PET-OMAD-S (machine-learned potential) run on Pb3GeSn2 (P3m1) finished: atomic volume = 36 Å3/atom
r²SCAN run on ordered Mg0.5Cd0.25Hg0.25Te (P3m1), -1% isotropic strain within the (0001) plane finished: atomic volume = 34 Å3/atom
GGA-PBEsol run on chalcopyrite Ga0.5Al0.5N, +1.6% isotropic strain within the (100) plane finished: atomic volume = 11 Å3/atom
LDA run on Ir5Au (P4/mmm) finished: atomic volume = 14 Å3/atom
GGA-PBEsol run on Tl3BiSe4 (I4/mmm) finished: atomic volume = 27 Å3/atom
r²SCAN run on Ga3PAs2 (P3m1), under uniaxial strain of +1.5% in the [0001] direction finished: atomic volume = 22 Å3/atom
r²SCAN run on CrMo (Fd-3m) finished: atomic volume = 14 Å3/atom
HSE06 run on NbAu (Pmma) finished: atomic volume = 17 Å3/atom
PET-OMAD-S+D3(BJ) (machine-learned potential) run on Janus SnSSe finished: atomic volume = 22 Å3/atom
r²SCAN run on Ca2PdPtGe6 (Amm2) finished: atomic volume = 20 Å3/atom
rigid-ion Morse (force field) run on calcium ferrite-type CaAl2O4 finished: atomic volume = 9 Å3/atom [observed: CaAl2O4 (P21/c): volume = 12.73 Å³/atom (diffraction)]
GGA-PBEsol run on Fe6Al3V2Si (Cmmm) finished: atomic volume = 11 Å3/atom
MACE-MPA-0+D3(BJ) (machine-learned potential) run on Mg2ZnCdPt2O8 (Imm2), -0.5% uniaxial strain along [010] finished: atomic volume = 12 Å3/atom
PET-OMAD-S (machine-learned potential) run on LiVF6 (C2/m), under uniaxial strain of -1.2% in the [001] direction finished: atomic volume = 13 Å3/atom
GGA-PBEsol run on Sr3LaFe4C4 (I4mm) finished: atomic volume = 17 Å3/atom
r²SCAN run on ordered CsAuZnTe0.5Se1.5 (Cm) finished: atomic volume = 31 Å3/atom